{"compound": "Ti2ZrS6", "space_group": "P-3m1", "method": "LDA", "volume [Å³ per atom]": 18.6}
{"compound": "Cu2O", "space_group": "Pn-3m, no. 224", "system": "+1.6% equibiaxial strain in (001)", "method": "PBEsol", "volume [Å³ per atom]": 12.8, "expt.": "unstrained Cu2O (Pn-3m): volume = 12.96 Å³/atom (diffraction)"}
{"compound": "Bi2Se3O10", "space_group": "C2/c", "method": "PBE", "volume [Å³ per atom]": 16.0, "expt.": "volume = 14.59 Å³/atom (173 K, diffraction)"}
{"compound": "Se", "space_group": "P3_121, no. 152", "system": "uniaxial strain ε = +2% along [11-20]", "method": "PET-OMAD-S+D3(BJ) (machine-learned potential)", "strain-induced change in total energy [meV/atom]": 0.271, "σ (uniaxial, tension positive) [GPa]": 0.492}
{"compound": "Pb2SnS2Te", "space_group": "Immm, no. 71", "system": "-1.5% equibiaxial strain in (001)", "method": "PBEsol", "largest Sn–ligand distance in the first coordination shell [angstrom]": 2.979, "strain along the (001) plane normal [%]": 1.076}
{"compound": "SiC", "space_group": "P6_3/mmc, no. 194", "method": "PBEsol", "average DOS within approximately ±0.2 eV of the Fermi level [states/eV per atom]": 0.117, "energy difference ΔE with respect to the R3m phase [meV/atom]": 708.2}
{"compound": "GeTeO4", "space_group": "Cmmm", "system": "at 15 GPa", "method": "PBEsol", "remark": "doubtful: the gap is so narrow that the bands may be inverted", "CBM effective mass [m0]": 0.76}
{"compound": "ScTaC2", "space_group": "R-3m", "method": "PBE", "lowest zone-center optical phonon frequency (negative if imaginary) [cm⁻¹]": 179.6}
{"compound": "ZrMoCN", "space_group": "P-3m1, no. 164", "system": "+1.5% equibiaxial strain in (0001)", "method": "PBEsol", "average DOS within approximately ±0.2 eV of the Fermi level [states/eV per atom]": 0.601, "strain-induced change in total energy [meV/atom]": 5.728, "⟨σ∥⟩ (tension positive) [GPa]": 5.339}
{"compound": "Pb2ZnReO6", "space_group": "Fm-3m, no. 225", "method": "SevenNet-l3i5 (machine-learned potential)", "longitudinal sound speed in the polycrystalline material [km s⁻¹]": 4.297, "polycrystalline transverse sound velocity [km s⁻¹]": 1.932, "Debye temperature ΘD from the average sound velocity [K]": 274.9}
{"compound": "Li2PNbS6", "space_group": "R3, no. 146", "system": "uniaxial strain ε = -1% along [1-100]", "method": "optB88-vdW", "remark": "doubtful", "direction-averaged hole mass mh (harmonic mean) [m0]": 0.997}
{"compound": "ordered In0.5Al0.5N", "space_group": "Pmc2_1, no. 26", "system": "+0.8% equibiaxial strain in (001)", "method": "PET-OMat-S (machine-learned potential)", "volume [Å³ per atom]": 13.2}